Computed values

compound, space group, system, measured, method, remark, result
As1 S3 Tl3, "R3m, No. 160", under biaxial strain of -1.6% in the (0001) plane, "unstrained As1 S3 Tl3 (ellisite, R3m): a = 9.571, c = 6.989 Å (hexagonal axes, X-ray diffraction), density 7.1 g/cm³ (synthetic)", PBEsol, -, lattice constant a 9.295 Å; lattice constant c 7.107 Å; density 7.347 g/cm³; mean distance to the nearest neighbour 2.575 Å; shortest distance from As to its first shell of neighbours 2.271 Å; longest distance from As to its first shell of neighbours 2.271 Å
Au1 Cs5 O2 Se1, "P4/mmm, No. 123", -, -, SCAN, doubtful: it includes the strain energy of another functional's geometry, formation energy -1.22 eV/atom
β-MoNi4, -, under biaxial strain of +2% in the (110) plane, unstrained MoNi4 (I4/m): volume 11.66 Å³/atom (diffraction), r2SCAN, -, volume 11.6 Å³/atom
Al1 As1 In3 N3, "Pm, No. 6", -, -, PBEsol, -, volume 16.8 Å³/atom
Al1 Co1 Mn1 Rh1, "P-42m, No. 111", -, -, PBEsol, -, energy relative to the F-43m order 24.80 meV/atom; Poisson's ratio (Hill average) 0.290; longitudinal speed of sound in a polycrystal 6.469 km/s; transverse speed of sound in a polycrystal 3.520 km/s; elastic Debye temperature 506.7 K
Mo1 Ta1, "C2/m, No. 12", -, -, PET-OMAD-S (machine-learned potential), -, bulk modulus 221 GPa
Si1 W1, "P4/nmm, No. 129", -, -, r2SCAN, -, volume 14.0 Å³/atom
Cr2 Rh5 Ru5, "P-4m2, No. 115", -, -, rVV10, doubtful: it includes the strain energy of another functional's geometry, formation energy 0.07 eV/atom